Calculated properties

- neodymium oxide fluoride (NdOF) (Pnma, no. 62): r2SCAN+rVV10 volume 13.7 A^3/atom; vs expt.: NdOF (R-3m): volume 14.74 Å³/atom (diffraction)
- ZnBeTe₂ (R3m, no. 160): r2SCAN+rVV10 net spin moment 0.00 Bohr magnetons per atom
- Ba2Ti2NF9 (P2): r2SCANh ΔHf -3.76 eV per atom
- Ti₃N (R3̄c, no. 167), (101̄0)-oriented surface: r2SCAN E_vac − EF 3.18 eV
- Na₂In₂Bi₂Sb₅As (Pmn2₁, no. 31): strained cells' levels (r2SCAN, without spin-orbit coupling) CBM deformation potential E_def 3.2 eV
- Cu₄Ge₂HI₄Br (P3̄m1, no. 164): HSEsol computed minimum direct band gap 1.12 eV, computed fundamental gap including spin–orbit effects 0.99 eV, ρ 5.26 g cm⁻³, energy relative to competing phases 32 meV atom⁻¹
- MgV₂O₅ (Cmcm, no. 63): r2SCAN+U compression modulus 111 GPa
- KSnSb (R3m, no. 160), temperature: 300: r2SCAN κL,c(300 K) from DFT (r2SCAN) + phonon BTE 1.48 W/(m K)